{"formula": "wurtzite ZnTe", "sg": "P63mc", "case": "Sn substituting for Zn, 1 in 18", "xc": "r2SCAN+SOC", "theoretical widest gap near the Fermi level [eV]": 0.752, "theoretical gap between filled and empty levels [eV]": 0.752, "measured": "ZnTe (P63mc): band gap 2.3 eV (nanostructure, micro-photoluminescence of single nanowires at room temperature)"}
{"formula": "Ca2 Hf1 O6 Pb1", "sg": "P21/c, no. 14", "case": "N substitutional on O (NO) (site 1 of 3), sublattice concentration 1/24", "xc": "r2SCAN+rVV10", "theoretical widest gap near the Fermi level [eV]": 1.323, "theoretical gap between filled and empty levels [eV]": 1.323}
{"formula": "Cs2RbK2CuSb2", "sg": "R-3m", "xc": "DFT (LDA)", "theoretical widest gap near the Fermi level [eV]": 0.721, "theoretical gap between filled and empty levels [eV]": 0.721}
{"formula": "Ag2 Ca1 O4", "sg": "I41/a, no. 88", "case": "Cu substitutional on Ag (CuAg), sublattice concentration 1/8", "xc": "DFT (LDA)", "theoretical widest gap near the Fermi level [eV]": 0.872, "theoretical gap between filled and empty levels [eV]": 0.872}
{"formula": "C1 O4 Si1", "sg": "P21, no. 4", "case": "Al substitutional on C (AlC), sublattice concentration 1/4", "xc": "DFT-r2SCAN", "theoretical widest gap near the Fermi level [eV]": 6.603, "theoretical gap between filled and empty levels [eV]": 0.000}
{"formula": "gallium(II) sulfide (GaS)", "sg": "R-3m, no. 166", "case": "Ti substitutional on Ga (TiGa), dopant: Ti, 7.14%", "xc": "HSE06+D3(BJ)", "remark": "doubtful", "theoretical widest gap near the Fermi level [eV]": 1.899, "measured": "GaS (3-layer polytype, R-3m): band gap 2.55 eV (film, room-temperature photoluminescence)"}
{"formula": "BaGa2B2O7", "sg": "Cmcm", "case": "neutral Ga vacancy, 24-atom cell", "xc": "DFT-HSE06", "theoretical widest gap near the Fermi level [eV]": 2.893, "theoretical gap between filled and empty levels [eV]": 0.503, "net spin moment of the cell [μB]": 3, "largest spin moment on one atom [μB]": 0.760}
{"formula": "Ba4 Co1 O8 Ta1", "sg": "Cmmm, no. 65", "xc": "DFT-r2SCAN", "theoretical widest gap near the Fermi level [eV]": 0.929, "theoretical gap between filled and empty levels [eV]": 0.863}
{"formula": "C1 F1 Sr1", "sg": "C2/m, no. 12", "case": "B substitutional on C (BC), sublattice concentration 1/8", "xc": "DD-r2SCANH", "theoretical widest gap near the Fermi level [eV]": 4.462, "theoretical gap between filled and empty levels [eV]": 4.462, "net spin moment of the cell [μB]": 1, "largest spin moment on one atom [μB]": 0.208}
{"formula": "Cd1 Cs1 Gd1 Se3", "sg": "Cmcm, no. 63", "xc": "DD-r2SCANH", "theoretical widest gap near the Fermi level [eV]": 3.559, "theoretical gap between filled and empty levels [eV]": 3.559, "largest spin moment on one atom [μB]": 6.816, "measured": "band gap 2.54 eV (single crystal, (001) face)"}
{"formula": "orthorhombic MgSiN2", "sg": "Pna21", "case": "Cl substituting for N (site 2 of 2), 1 in 16", "xc": "RS-DDH", "theoretical widest gap near the Fermi level [eV]": 2.921, "theoretical gap between filled and empty levels [eV]": 2.731, "measured": "undoped MgSiN2 (wurtzite-type superstructure, orthorhombic, Pna21): band gap 5.6 eV (powder, X-ray absorption and emission spectroscopy)"}
{"formula": "Ag2 Ge1 Hg1 S1 Te3", "sg": "Cm, no. 8", "case": "As substitutional on S (AsS), sublattice concentration 1/4", "xc": "DFT-HSE06", "theoretical widest gap near the Fermi level [eV]": 0.232, "theoretical gap between filled and empty levels [eV]": 0.000}
{"formula": "Ga7AlP2As6", "sg": "R3m", "case": "Si substituting for Ga (site 6 of 7), 1 in 21", "xc": "DFT-PBEsol", "remark": "doubtful: it relaxed to a cell whose proportions differ from the given one's by over 8%", "theoretical widest gap near the Fermi level [eV]": 0.545, "theoretical gap between filled and empty levels [eV]": 0.000}
{"formula": "chalcopyrite magnesium silicon arsenide", "sg": "I-42d, no. 122", "case": "Se substitutional on Si (SeSi), sublattice concentration 1/8", "xc": "MS-PBEl", "theoretical widest gap near the Fermi level [eV]": 0.509, "theoretical gap between filled and empty levels [eV]": 0.509, "measured": "undoped MgSiAs2 (I-42d): band gap 1.83 eV"}
{"formula": "Al5 As3 Ga1 P3", "sg": "Pm, no. 6", "case": "neutral As-site vacancy (VAs) (site 1 of 3), supercell of 24 atoms", "xc": "PBE0-1/3", "remark": "doubtful", "theoretical widest gap near the Fermi level [eV]": 0.827, "net spin moment of the cell [μB]": 0.250, "largest spin moment on one atom [μB]": 0.036}
{"formula": "theta-aluminum oxide", "case": "Re substitutional on Al (ReAl) (4-fold site), dopant: Re, 12.5%", "xc": "HSE12", "theoretical widest gap near the Fermi level [eV]": 3.120, "theoretical gap between filled and empty levels [eV]": 3.120, "net spin moment of the cell [μB]": 2, "largest spin moment on one atom [μB]": 1.134, "measured": "undoped Al2O3 (θ, C2/m): band gap 7.4 eV"}
{"formula": "Ba2YB2O6Cl", "sg": "P21/m", "case": "Lu substituting for Y, 1 in 4", "xc": "DFT-HSE06", "theoretical widest gap near the Fermi level [eV]": 5.826, "theoretical gap between filled and empty levels [eV]": 5.826}
{"formula": "Cd1 S5 Se1 Zn5", "sg": "Cm, no. 8", "case": "neutral S-site vacancy (VS) (site 1 of 5), supercell of 36 atoms", "xc": "DFT-PBEsol", "theoretical widest gap near the Fermi level [eV]": 1.536, "theoretical gap between filled and empty levels [eV]": 1.536}
{"formula": "stannite-type MgCu2SnSe4", "case": "In substitutional on Sn (InSn), sublattice concentration 1/4", "xc": "DFT-HSE06", "theoretical widest gap near the Fermi level [eV]": 0.975, "theoretical gap between filled and empty levels [eV]": 0.000}
{"formula": "hexagonal delafossite ScCuO2", "case": "Pt substitutional on Cu (PtCu), sublattice concentration 1/8", "xc": "vdW-DF2", "remark": "doubtful: the moment doesn't fit the electron count, so bands are partly filled on this k-mesh", "theoretical widest gap near the Fermi level [eV]": 1.784, "theoretical gap between filled and empty levels [eV]": 0.000, "measured": "undoped ScCuO2 (phase not stated): optical gap 3.3 eV"}
{"formula": "bismuth oxyselenide (Bi2O2Se)", "sg": "I4/mmm, no. 139", "case": "Te substitutional on Se (TeSe), dopant: Te, 7.69%", "xc": "DFT-HSE06", "theoretical widest gap near the Fermi level [eV]": 1.042, "theoretical gap between filled and empty levels [eV]": 1.042}
{"formula": "Cd4 S1 Se2 Te1", "sg": "Amm2, no. 38", "case": "neutral Se-site vacancy (VSe), supercell of 32 atoms", "xc": "DFT-r2SCAN", "theoretical widest gap near the Fermi level [eV]": 1.144, "theoretical gap between filled and empty levels [eV]": 1.144}
{"formula": "Bi2 Sb2 Se3 Te3", "case": "S substitutional on Se (SSe) (3-fold site) in a sheet, sublattice concentration 1/6", "xc": "DFT-HSE06", "theoretical widest gap near the Fermi level [eV]": 0.855, "theoretical gap between filled and empty levels [eV]": 0.855}
{"formula": "gahnite (zinc aluminate)", "xc": "DSH", "theoretical widest gap near the Fermi level [eV]": 7.810, "theoretical gap between filled and empty levels [eV]": 7.810}